Computed values

r²SCAN predicts that an Os$_{\mathrm{Fe}}$ center in α-iron disilicide (1 in every 8 substituted) has a density of states within about 0.4 eV of the Fermi energy of 0.385 states/eV per atom.

PBEsol predicts that the BaSrCrO$_{4}$(100) surface (P2$_{1}$/m, No. 11) (film 11.1 angstroms in thickness) has a maximum spin magnetic moment on a single atom of 1.480 Bohr magnetons.

PET-OMat-S (machine-learned potential) gives CuAg$_{3}$Sb$_{4}$ (Cm, No. 8) a ΔE$_{f}$ of 0.12 eV atom⁻¹.

PBEsol predicts that a (10-10) film of Co3AuSn2 (about 11 Å thick (on the ordered crystal's own axes)) has a work function of 4.60 eV.

r²SCAN gives a V$_{\mathrm{Se}}^{0}$ center in a sheet of Ni$_{5}$GaSe$_{2}$ (32-atom supercell) (remark: doubtful) a work function of 5.05 eV.

PBEsol predicts that a Cd$_{\mathrm{Ta}}$ center in tantalum monoarsenide (I4$_{1}$md, No. 109) (5.56% Cd-doped) has a calculated gap between the highest occupied and lowest unoccupied levels of 0.000 eV.

r²SCAN gives a Cd$_{\mathrm{Mn}}$ center in VCr$_{2}$Mn (I4/mmm, No. 139) (1 in every 8 substituted) a substitutional energy of 2.79 eV.

PBEsol predicts that the (001) surface of ZrTe2 (C2/m) (14.5 Å film) has a surface energy σ of 1.11 J/m^2.

PET-MAD-S 1.6 (machine-learned potential) predicts that Sn substituting for Sb in PoSbI (C2/m) (1 in 12) (remark: doubtful: it includes the strain energy of another functional's geometry) has a substitutional energy of 0.21 eV.

PBEsol gives KAuBr$_{3}$ (C2/m, No. 12) a calculated E$_{g}$^dir of 0.515 eV.

PBEsol+D3 gives a V$_{\mathrm{Ca}}^{0}$ center (6-fold site) in Ca$_{2}$Zn$_{2}$As$_{3}$ (P$\bar{1}$, No. 2) (28-atom supercell, elemental reference states) (remark: doubtful: it includes the strain energy of another functional's geometry) a defect formation energy of 4.17 eV.

TASK predicts that a sheet of At$_{2}$Br (C2, No. 5) (1 ML) has a CBM depth below vacuum of 4.57 eV.

DSH gives C substituting for N in ZnN2F2 (C2/m) (1 in 14) (remark: doubtful) a calculated largest energy gap near the Fermi level of 5.696 eV.

PBEsol predicts that Na substituting for Sr in SrHg3 (P63/mmc) (1 in 6) has a substitutional energy of 1.00 eV.

HSE06 gives Lu2Ni2In (P4/mbm) (remark: doubtful) a density of states within about 0.2 eV of the Fermi energy of 0.388 states/eV per atom.

revTPSS gives W$_{5}$Al (C2/m, No. 12) a density of states within about 0.4 eV of the Fermi energy of 0.540 states/eV per atom.

MS-PBEl gives the (100) surface of SrPt2CuGa (I-4m2) (4.2 Å film) (remark: doubtful: it includes the strain energy of another functional's geometry) a surface energy σ of 1.02 J/m^2.

HSEsol gives the WMoSi$_{2}$(110) surface (P4mm, No. 99) (film 8.9 angstroms in thickness) a calculated energy gap of 0.00 eV.

r²SCAN gives the Al$_{2}$VO$_{5}$(001) surface (Cmcm, No. 63) (film 14.3 angstroms in thickness) a mean distance to the closest neighbouring atom of 1.802 angstrom, a film thickness t from the outermost nuclear positions of 12.64 angstrom and a minimum nearest-neighbour distance of 1.672 angstrom.

SCAN+rVV10 predicts that a (001) film of BaRhIn2 (about 8 Å thick, with Mg for the outermost In) has a work function of 3.40 eV.

r²SCAN predicts that a C$_{\mathrm{B}}$ center (next to 4 As) in B$_{4}$PAs$_{2}$Sb (R3m, No. 160) (1 in every 16 substituted) has a substitutional energy of 2.95 eV.

HSE06 gives the BeZn$_{2}$S$_{3}$(010) surface (Imm2, No. 44) (film 11.0 angstroms in thickness) a calculated energy gap of 4.03 eV.

PBEsol gives the AlB$_{2}$PAs$_{2}$(100) surface (Imm2, No. 44) (film 5.3 angstroms in thickness) a surface energy σ of 1.17 J/m^2.

r²SCAN gives Y$_{3}$Sc$_{3}$SiSe$_{3}$S$_{2}$ (P1, No. 1) a ΔE$_{f}$ of -1.88 eV atom⁻¹.

HSE06 gives the Sc$_{4}$PtCu$_{2}$Ga(10$\bar{1}$0) surface (R$\bar{3}$m, No. 166) (film 6.6 angstroms in thickness) a calculated energy gap of 0.00 eV.

MACE-MPA-0 (machine-learned potential) gives a V$_{\mathrm{Cu}}^{0}$ center in Ti$_{3}$Cu$_{2}$O (P4$_{1}$32, No. 213) (24-atom supercell, elemental reference states) a defect formation energy of 1.85 eV.

PBEsol gives a Co$_{\mathrm{Zn}}$ center in ilmenite zinc tin trioxide (12.5% Co-doped) (remark: doubtful) a calculated largest energy gap near the Fermi level of 0.518 eV. Experiment gives undoped ZnSnO3 (R-3) a band gap of 3.7 eV (powder, optical absorption).

PET-OMat-S (machine-learned potential) predicts that the Fe$_{2}$Pt$_{3}$Al(010) surface (Cmmm, No. 65) (film 11.7 angstroms in thickness) has a surface energy σ of 1.83 J/m^2.

PET-OMat-S (machine-learned potential) gives Cu$_{3}$Al$_{4}$ (R$\bar{3}$m, No. 166) a volume of 14.0 Å3/atom.

HSE06 predicts that a V$_{\mathrm{Pt}}^{0}$ center in PtNiAgAl$_{3}$ (P3m1, No. 156) (24-atom supercell) has a density of states within about 0.4 eV of the Fermi energy of 0.288 states/eV per atom.

PBEsol gives the Hg$_{3}$STe$_{2}$(100) surface (Cmc2$_{1}$, No. 36) (film 13.4 angstroms in thickness) a CBM depth below vacuum of 4.58 eV.

HSE06 predicts that the (11-20) surface of CdZnSe2 (R3m) (6.2 Å film) has an E$_{vac}$ − E$_{VBM}$ of 6.27 eV.